{"compound": "Ag4FCl3", "space_group": "P4/mmm, no. 123", "system": "under biaxial strain of +1% in the (110) plane, other dimensions fixed", "method": "SevenNet-0 (machine-learned potential)", "total energy per atom referenced to zero strain [meV per atom]": 0.868, "⟨σ∥⟩ (tension positive) [GPa]": 0.639}
{"compound": "NaMgAs", "space_group": "P4/nmm", "system": "+1.2% biaxial strain in the (001) plane", "method": "PBE+D3(BJ)", "softest optical mode frequency at q = 0 (negative if unstable) [cm^-1]": 100.5}
{"compound": "anatase-type SnO2", "method": "MACE-MPA-0+D3(BJ) (machine-learned potential)", "volume per atom [Å³/atom]": 13.8, "expt.": "SnO2 (P42/mnm): volume 11.91 Å³/atom (diffraction)"}
{"compound": "ScGe2SbTe5", "space_group": "P3m1, no. 156", "method": "GLLB-SC", "calculated energy gap [eV]": 0.71}
{"compound": "TaNbO5", "space_group": "P21/m", "system": "-1.2% uniaxial strain along [010]", "method": "PBE", "longest O–neighbour distance in the first coordination sphere [Å]": 2.159, "mean ε_trans [%]": 0.253}
{"compound": "Ge4S2SeTe", "space_group": "Pm, no. 6", "system": "-1% equibiaxial strain in (001)", "method": "GW (G₀W₀@PBE)", "calculated energy gap [eV]": 0.70}
{"compound": "AuZnH2", "space_group": "P4/mmm, no. 123", "method": "PBEsol", "remark": "without LO-TO splitting", "ω_max(Γ) [cm^-1]": 2280}
{"compound": "BaHgGeSe4", "space_group": "Ama2", "system": "+3.6% shear strain between [001] and [010]", "method": "r2SCAN", "mh* (harmonic average over directions) [mₑ]": 0.781, "total energy per atom referenced to zero strain [meV per atom]": 2.575, "shear component of the stress tensor [GPa]": 0.742}
{"compound": "K2TeCl3Br3", "space_group": "R3m, no. 160", "method": "PET-OMAD-S+D3(BJ) (machine-learned potential)", "remark": "without LO-TO splitting", "ω_max(Γ) [cm^-1]": 270}
{"compound": "AuTeI", "space_group": "P21/c, no. 14", "method": "PBE0@PBE", "calculated direct gap Eg,dir [eV]": 2.078, "expt.": "optical gap 0.9 eV (approximate value, spectral reflectance)"}
{"compound": "ZrSi3O8", "space_group": "Fmm2, no. 42", "system": "+3% equibiaxial strain in (100)", "method": "rigid-ion Morse (force field)", "volume per atom [Å³/atom]": 21.8}
{"compound": "Sr2AsH", "space_group": "P4/mmm", "system": "-1% biaxial strain in the (001) plane", "method": "PBE", "perpendicular strain ε⊥ along the (001) normal [%]": 0.199}